DFT results

## orthorhombic ordered Sc0.25Al0.75N (Amm2, no. 38), -2.4% uniaxial strain along [010]
r2SCAN results
strain energy per atom: 5.169 meV atom⁻¹
stress along the uniaxial loading direction (positive for tension): -6.083 GPa

## hexagonal Ga3 Rh2 Ru1 Sc3 (P-62m, no. 189)
LDA results
remark: doubtful: it includes the strain energy of another functional's geometry
formation energy: -0.79 eV per atom

## CaCd2ZnSe4 (R3m)
HSE06 results
unit-cell edge length a: 4.320 Å
unit-cell parameter c: 43.05 Å
ρ: 4.628 g/cm³
mean NN distance: 2.608 Å
d_min(Se–first shell): 2.456 Å
longest Se bond length in the first coordination shell: 2.883 Å

## trigonal Ba1 Mg1 Pd2 Zn2 (P-3m1, no. 164), +1% biaxial strain in the (11-20) plane
PET-OMat-S (machine-learned potential) results
remark: without LO-TO splitting
highest phonon wavenumber at q = 0 (without LO–TO splitting): 227 cm-1

## monoclinic ordered Sr3As0.5P1.5 (Cm, no. 8)
PBEsol results
conduction-band effective mass: 0.43 m0

## orthorhombic La2 Pd2 Si1 (Immm, no. 71)
r2SCAN results
formation energy: -0.88 eV per atom

## Cd2Si2PSbAs2 (C2)
HISS+SOC results
calculated band gap: 1.55 eV

## tetragonal La1 O4 Ta1 (I41/a, no. 88), +3.6% biaxial strain in the (001) plane
HSE06 results
unit-cell edge length a: 5.597 Å
unit-cell parameter c: 11.29 Å
ρ: 7.211 g/cm³
mean NN distance: 1.975 Å
d_min(Ta–first shell): 1.873 Å
longest Ta bond length in the first coordination shell: 1.873 Å

## orthorhombic S1 Sn1 (Cmc21, no. 36), at 2 GPa
HSE06 results
calculated Eg^dir: 1.254 eV
measured: S1 Sn1 (orthorhombic puckered-layer (Pmcn), Pnma) at ambient pressure: smallest direct gap 1.28 eV (300 K, polarized reflection/transmission)

## Ta4CSb2P (P-3m1)
PET-OMat-S (machine-learned potential) results
mean atomic volume: 17.5 Å³ per atom

## rhombohedral C3 Ge1 Sn1 (R-3m, no. 166)
rVV10 results
lowest optical-branch frequency at the BZ center (negative for an imaginary mode): -64.58 cm-1

## MoSbAs (C2/m)
r2SCAN results
formation energy: -0.02 eV per atom

## monoclinic Cd2 Cs1 K1 Po2 S1 (Cm, no. 8)
TM results
conduction-band effective mass: 0.15 m0

## Ga4P3As (R-3m)
HSE06 results
remark: without LO-TO splitting
highest phonon wavenumber at q = 0 (without LO–TO splitting): 260 cm-1

## Mo2GeSi3 (Cm)
r2SCAN results
mean atomic volume: 13.8 Å³ per atom

## Mg5SSe4 (Immm)
PBEsol+D3(BJ) results
remark: doubtful
conduction-band effective mass: 0.28 m0

## tetragonal Ca1 Ge1 Te2 (P4/mmm, no. 123)
LDA results
compression modulus: 53 GPa

## KHg2InSe4 (I222), +4.5% shear strain between [100] and [010]
r2SCAN results
low-frequency dielectric constant: 9.4

## cubic Ag1 Mg2 Pt1 (Fm-3m, no. 225)
HSE06 results
DOS near EF (about ±0.2 eV): 0.261 states/eV per atom
average vF: 12.64 10⁵ m/s

## triclinic Ba1 Ga4 O10 Pb3 (P1, no. 1)
r2SCAN results
Hill shear modulus: 31.41 GPa
Young's modulus (Voigt–Reuss–Hill average): 81.39 GPa
VRH Poisson's ratio: 0.296
polycrystalline P-wave velocity: 3.880 km s⁻¹
transverse wave speed cT in a polycrystalline solid: 2.090 km s⁻¹

## cubic Mg2Ge
PBEsol results
mean atomic volume: 21.5 Å³ per atom

## rhombohedral ordered SrTe0.25Se0.75 (R-3m, no. 166)
r2SCAN+D3(BJ)-ATM+SOC results
mean atomic volume: 32.0 Å³ per atom

## cubic Ga1 Ge1 Li1 (F-43m, no. 216)
r2SCAN+D3(BJ) results
mean atomic volume: 17.4 Å³ per atom
measured: Ga1 Ge1 Li1 (P63mc): volume 17.07 Å³/atom (diffraction)

## tetragonal Hf1 Mg3 Y2 (P4/mmm, no. 123)
r2SCAN results
compression modulus: 52 GPa